Computed values

In₄SSe₃ (#156) | PBE0@PBE | theoretical maximum gap around the Fermi energy 1.662 eV | theoretical energy separation between the highest filled and lowest empty states 1.662 eV
Mg2SnSiO6 (R3), Sb substituting for Si, 1 in 4 | r2SCAN | theoretical maximum gap around the Fermi energy 2.949 eV | theoretical energy separation between the highest filled and lowest empty states 0.130 eV
InN₈Sc₆Y (#65), neutral antisite indium on the scandium sublattice (site 2 of 3), simulation box of 32 atoms | PBE | theoretical maximum gap around the Fermi energy 0.652 eV | theoretical energy separation between the highest filled and lowest empty states 0.652 eV
MoSe₄W (#187), tantalum on the tungsten site, 1 out of 4 | r2SCAN (remark: doubtful: the moment doesn't fit the electron count, so bands are partly filled on this k-mesh) | theoretical maximum gap around the Fermi energy 0.673 eV | theoretical energy separation between the highest filled and lowest empty states 0.000 eV; vs measured: Mo0.5W0.5Se2 (monolayer, P63/mmc): optical gap 1.57 eV (monolayer, 300 K, photoluminescence)
BeCd₅S₃Se₃ (#156) | HSEsol | theoretical maximum gap around the Fermi energy 1.448 eV | theoretical energy separation between the highest filled and lowest empty states 1.448 eV
GeSi5N8 (Pm), C substituting for N (site 7 of 8), 12.5% C | LDA | theoretical maximum gap around the Fermi energy 2.760 eV | theoretical energy separation between the highest filled and lowest empty states 0.000 eV
O₇Si₂Y₂ (#11) | PBEsol | theoretical maximum gap around the Fermi energy 5.218 eV | theoretical energy separation between the highest filled and lowest empty states 5.218 eV
GeS₄Sn (#164) | HSE06 | theoretical maximum gap around the Fermi energy 1.400 eV | theoretical energy separation between the highest filled and lowest empty states 1.400 eV
InGa2AlSb4 (Pmm2) | r2SCAN | theoretical maximum gap around the Fermi energy 0.619 eV | theoretical energy separation between the highest filled and lowest empty states 0.619 eV
C₂SiTi (#156), zirconium on the titanium site (site 1 of 2), 1 out of 8 | PBE0 | theoretical maximum gap around the Fermi energy 2.403 eV | theoretical energy separation between the highest filled and lowest empty states 2.403 eV
h-MgO (#194) | HSE06 | theoretical maximum gap around the Fermi energy 4.869 eV | theoretical energy separation between the highest filled and lowest empty states 4.869 eV; vs measured: MgO (magnesia, Fm-3m): band gap 7.8 eV
MgO₄Zn₃ (#156), neutral missing oxygen atom (site 4 of 4), simulation box of 32 atoms | PBE0 | theoretical maximum gap around the Fermi energy 3.672 eV | theoretical energy separation between the highest filled and lowest empty states 3.672 eV; vs measured: Mg0.25Zn0.75O (alloy, wurtzite, P63mc): band gap 3.8 eV (film, 300 K, optical absorption)
As₂Cd (#98) | mBJ | theoretical maximum gap around the Fermi energy 0.907 eV | theoretical energy separation between the highest filled and lowest empty states 0.907 eV; vs measured: band gap 1.0 eV (298 K)
HfO₁₀Sc₄Zr (#6) | r2SCANh | theoretical maximum gap around the Fermi energy 6.055 eV | theoretical energy separation between the highest filled and lowest empty states 6.055 eV
HfO₈Zr₃ (#25), neutral missing oxygen atom (site 2 of 6), simulation box of 24 atoms | HSE06@PBE | theoretical maximum gap around the Fermi energy 3.424 eV | theoretical energy separation between the highest filled and lowest empty states 1.978 eV
BLiO₄Si (#82), tin on the boron site, 1 out of 5 | r2SCAN+rVV10 | theoretical maximum gap around the Fermi energy 3.466 eV | theoretical energy separation between the highest filled and lowest empty states 0.491 eV